Simulation summary

Crystal; Symmetry; System; Theory; Remark; Result; lab value
Ca₄CdAu₃Zn₈; Cm; -; MACE-MPA-0 (machine-learned potential); -; "polycrystalline transverse sound velocity 1.817 km s⁻¹; Debye temperature from elastic constants 221.4 K"; -
AgF; P63/mmc; neutral F vacancy, 36-atom cell, F-rich; PBEsol; -; energy of formation 2.13 eV; -
Ta₂NbP₃; -; thin film exposing the (101̄0) face, thickness ≈ 10 Å, indexed as {11-20} in the underlying hexagonal cell; optB88-vdW; -; workfunction 4.44 eV; -
SrAl2As2; P63/mmc; (11-20) surface, 4.0 Å film; vdW-DF2; doubtful: it includes the strain energy of another functional's geometry; surface energy per unit area 0.57 J/m^2; -
InGa₃Al₃As₇; R3m; neutral Al(As) defect (site 3 of 7), 42 atoms per supercell, pure elements as reference; PBEsol; doubtful: it relaxed to a cell whose proportions differ from the given one's by over 8%; energy of formation 2.57 eV; -
PuPt2; Fd-3m; -; MS1; -; "density of states within about 0.4 eV of the Fermi energy 2.151 states/eV per atom; electron spin polarization in an energy window around EF 80.23 %; largest local spin magnetic moment μ_spin 5.198 μ_B"; -
In₄GaP₂As₃; C2; -; PBEsol; -; E_form -0.22 eV/atom; -
SnGe₆Si; Cm; B(Si) defect, substitution level 1/4; PBEsol; -; density of states within about 0.4 eV of the Fermi energy 0.113 states/eV per atom; -
MgZrRhZn; F4̄3m; -; PBEsol; -; bulk modulus K 126 GPa; -
Ti₅WGe₂Si₂; Cmmm; -; rev-vdW-DF2; doubtful: it includes the strain energy of another functional's geometry; E_form -0.36 eV/atom; -
SrHN; Pnma; -; PET-OMat-S (machine-learned potential); doubtful: it relaxed to a cell whose proportions differ from the given one's by over 8%; atomic volume 14.7 Å³ per atom; -
NaHF₂ (001) surface; Pnnm; film thickness 5.2 Å; SCAN+rVV10; -; E_vac − E_VBM 8.23 eV; -
Nb₆WRh; Pm3̄; neutral V(W) defect, 32 atoms per supercell, pure elements as reference; PBEsol; -; energy of formation 2.89 eV; -
Mg₆InAl; P4/mmm; neutral V(In) defect, 32 atoms per supercell, pure elements as reference; r²SCAN+rVV10; doubtful: it includes the strain energy of another functional's geometry; energy of formation 1.39 eV; -
Zr₄N₃; Cmmm; -; vdW-DF-C09; -; density of states within about 0.4 eV of the Fermi energy 0.399 states/eV per atom; -
Ru₃Ir; P3m1; Pt(Ir) defect (site 2 of 3), x_Pt = 16.7%; PBEsol; doubtful: differences from other cells or methods may come from unequal k-meshes, smearings or other settings; density of states within about 0.4 eV of the Fermi energy 0.860 states/eV per atom; -
PtPd₂Te₃Se₃; P3m1; -; WC; doubtful: it includes the strain energy of another functional's geometry; E_form -0.28 eV/atom; -
RhAg₈ (110) surface; I4/mmm; film thickness 12.0 Å; rVV10; doubtful: it includes the strain energy of another functional's geometry; surface energy per unit area 1.09 J/m^2; -
In₄Ga₂AlP₇; R3m; Hg(In) defect (site 3 of 4), substitution level 1/12; PET-OMAD-S (machine-learned potential); -; substitution energy E_sub 1.13 eV; -
CoAsP; P2₁/c; -; PBEsol; doubtful: two programs disagree under PBEsol; "RI at 589 nm 5.702; extinction coefficient at 589 nm 1.857"; -
In₃Al₄P₆As; Cm; Ge(Al) defect (site 3 of 4), substitution level 1/12; r2SCAN; -; "unit-cell parameter a 13.30 Å; cell parameter along the b axis 4.047 Å; c 12.05 Å; mean dopant–neighbour distance over the 4 closest atoms 2.472 Å; ΔV_atom/V_atom 0.420 %"; -
Ti₄Co; I4/m; Ir(Co) defect, substitution level 1/5; SevenNet-l3i5 (machine-learned potential); -; substitution energy E_sub -1.12 eV; -
SrMg2Ag4; -; (100) film, about 11 Å thick (on the ordered crystal's own axes), with Zn for the outermost Ag; r2SCAN; -; workfunction 4.00 eV; -
Ti₃SiCN; P3̄m1; neutral Bᵢ defect, 48 atoms per supercell, pure elements as reference; HSE06; doubtful: it includes the strain energy of another functional's geometry; energy of formation 1.09 eV; -
Sr₃CaFe₄O₁₂; P4/mmm; Cu(Fe) defect, substitution level 1/8; r2SCAN; doubtful; "density of states within about 0.4 eV of the Fermi energy 0.131 states/eV per atom; electron spin polarization in an energy window around EF 23.86 %; total spin magnetic moment of the cell 24.92 μ_B; largest local spin magnetic moment μ_spin 3.155 μ_B"; -
FrPbBi (010) surface; Imm2; film thickness 10.8 Å; PET-MAD-S 1.6 (machine-learned potential); -; surface energy per unit area 0.20 J/m^2; -
Co; R3̄m; -; r2SCAN; -; atomic volume 11.1 Å³ per atom; Co (Fm-3m): volume 11.17 Å³/atom (diffraction)
SrLaAgSTe₂; Cmcm; Bi(Te) defect, substitution level 1/12; rVV10; doubtful; "total spin magnetic moment of the cell 0.254 μ_B; largest local spin magnetic moment μ_spin 0.080 μ_B"; -
In₂Al₃PAs₄ (010) surface; Cm; film thickness 4.1 Å; r2SCAN; -; calculated band gap 2.25 eV; -
In2Si2O7; Fd-3m; Pt substituting for In, 1 in 8; r²SCAN+D3(BJ)-ATM; -; substitution energy E_sub 4.68 eV; -
HfPt3S2Se6; Cm; neutral Se vacancy (site 4 of 6), 24-atom cell, from the pure elements; HSE06+D3(BJ); doubtful: it includes the strain energy of another functional's geometry; energy of formation 2.63 eV; -
Pt₂CuGa (100) surface; I4/mmm; film thickness 6.0 Å; HISS+SOC; doubtful: it includes the strain energy of another functional's geometry; surface energy per unit area 1.84 J/m^2; -